Task: estimate the OFR2 result for B1 neptunium monoselenide.
Answer: net magnetization 2.09 μ_B/atom

Task: estimate the HSE06 result for BaYMn4P4 in P4/mmm (at 4.5 GPa) (remark: doubtful: the cell isn't fully relaxed).
Answer: net magnetization 1.64 μ_B/atom

Task: estimate the r2SCAN result for VPd7 in Fm-3m.
Answer: net magnetization 0.19 μ_B/atom

Task: estimate the PBEsol result for Pt4CoNi in P4/nmm ([110], [001] shear strain component = +3%).
Answer: net magnetization 0.68 μ_B/atom

Experimentally, unstrained Fe0.5Co0.5 (Pm-3m) has a saturation moment per atom of 2.42 μB (magnetization).
Task: estimate the rVV10 result for α′-CoFe (ε_[001] = +0.8%, uniaxial).
Answer: net magnetization 2.25 μ_B/atom

Q: What does rMS-RPBEl give for CoRhCl6 in R-3 (at p = 3 GPa)?
A: The net magnetization is 0.46 μ_B/atom.

Task: estimate the MS-B86bl result for ScTa4Fe5 in P4/mmm.
Answer: net magnetization 0.28 μ_B/atom

Task: estimate the r2SCAN result for iron(II) sulfide in P-6m2 (remark: not the ground state).
Answer: net magnetization 1.93 μ_B/atom

Task: estimate the PBEsol result for Cu2CrSiSe4 in Pmn2_1 (biaxially strained by +1.2% in the (100) plane).
Answer: net magnetization 0.50 μ_B/atom

Task: estimate the r2SCAN result for Rb2LiNiF6 in Fm-3m.
Answer: net magnetization 0.10 μ_B/atom

Q: What does PBEsol+U give for manganese(II) oxide in R-3m (biaxially strained by -1.2% in the (0001) plane)?
A: The net magnetization is 0.00 μ_B/atom.

Task: estimate the mBEEF result for Mg4Rh2CoAu in R-3m.
Answer: net magnetization 0.13 μ_B/atom

Q: What does rMGGAC give for MnCdS2 in P-4m2 (remark: not the ground state)?
A: The net magnetization is 1.25 μ_B/atom.

Q: What does r2SCAN give for Fe2Ni3Cu in P4/mmm (biaxially strained by +0.75% in the (110) plane)?
A: The net magnetization is 1.23 μ_B/atom.

Task: estimate the r2SCAN result for FeCo5Al4 in P4/mmm (at p = 15 GPa).
Answer: net magnetization 0.55 μ_B/atom

Task: estimate the LDA+U result for Cs2RbMnO4 in Imm2 (up-up-down magnetic order).
Answer: net magnetization 0.08 μ_B/atom

Task: estimate the HSE06 result for U2Co3Si in P63/mmc.
Answer: net magnetization 0.37 μ_B/atom

Q: What does PBEsol give for Ti4CoAg in P4/mmm?
A: The net magnetization is 0.05 μ_B/atom.

Task: estimate the MS2 result for TiFe3Al2 in P4/mmm.
Answer: net magnetization 0.26 μ_B/atom

Q: What does r2SCAN give for MnPtNi2N in P4/mmm (up-up-down magnetic order)?
A: The net magnetization is 0.42 μ_B/atom.

Task: estimate the rev-vdW-DF2 result for PbMoF6 in R-3m.
Answer: net magnetization 0.25 μ_B/atom

Task: estimate the CAM-B3LYP result for Mg2MoInO6 in R3.
Answer: net magnetization 0.10 μ_B/atom

Q: What does r2SCAN give for MnW5 in Cmmm (alternating spin-up and spin-down (010) planes)?
A: The net magnetization is 0.00 μ_B/atom.

Experiment gives MnSe2 (P-3m1) a saturation moment per atom of 1.3 μB (monolayer, film, approximate, MBE-grown on GaSe-seeded GaAs).
Q: What does r2SCAN-L give for MnSe2 in P-3m1?
A: The net magnetization is 1.00 μ_B/atom.

Q: What does HSE06 give for Mo2FePt9 in P4/mmm (constrained to the Cr2FePt9 lattice)?
A: The net magnetization is 0.75 μ_B/atom.

Task: estimate the r2SCAN result for MnTaMoIr in P-43m (remark: doubtful).
Answer: net magnetization 0.78 μ_B/atom

Task: estimate the PBEsol result for CrPSiO in Pmc2_1 (+−+− spin arrangement).
Answer: net magnetization 0.00 μ_B/atom

Q: What does r2SCAN+SOC give for ScTiMn2 in P4/mmm (remark: doubtful)?
A: The net magnetization is 0.84 μ_B/atom.

Q: What does rev-vdW-DF2 give for VPtSe3Te in Cm (biaxially strained by +1% in the (100) plane)?
A: The net magnetization is 0.15 μ_B/atom.

Task: estimate the RS-DDH result for BeMnS2 in I-42d.
Answer: net magnetization 0.00 μ_B/atom

Q: What does HSE06 give for LaNiO2 in R-3m (constrained to the GdNiO2 lattice)?
A: The net magnetization is 0.25 μ_B/atom.

Q: What does mBEEF give for TiTa2Fe3 in P4/mmm (remark: doubtful: a reported test of magnetic order or of stability may not show what is said of it)?
A: The net magnetization is 0.36 μ_B/atom.